{"formula": "Ba3Sr5Ti8O24", "sg": "P4/mmm, tetragonal", "case": "(110) plane strained biaxially by +1.5%", "xc": "PET-OMat-S+D3(BJ) (machine-learned potential)", "atomic volume [Å3/atom]": 13}
{"formula": "Ag3Pd5", "sg": "Cm, monoclinic", "xc": "MACE-MPA-0 (machine-learned potential)", "atomic volume [Å3/atom]": 16}
{"formula": "SnGeSeTe", "sg": "R3m, rhombohedral", "case": "(10-10) plane strained biaxially by -1%", "xc": "PBEsol", "atomic volume [Å3/atom]": 26}
{"formula": "AgGaS2", "sg": "P3m1, trigonal", "case": "under uniaxial strain of +1.5% in the [11-20] direction", "measured": "unstrained AgGaS2 (I-42d): volume = 21.15 Å³/atom (diffraction)", "xc": "PET-OMat-S (machine-learned potential)", "atomic volume [Å3/atom]": 20}